First-principles data

PW91 run on AlN (space group F-43m) finished: static ε_r = 9; vs lab value: AlN (F-43m): static permittivity = 8.07 (film, from the ellipsometric dielectric function)
DFT (PBEsol) run on ordered In0.5GaAl0.5O3 (space group R3, no. 146), (0001)-plane biaxial strain: +2.4% finished: static ε_r = 16
DFT (PBE) run on SnGe2Si3N8 (space group Pm), -2% uniaxial strain along [001] finished: static ε_r = 10
DFT (PBEsol) run on ilmenite-type zinc metatitanate (space group R-3, no. 148) finished: static ε_r = 25; vs lab value: static permittivity = 19 (microwave dielectric resonator)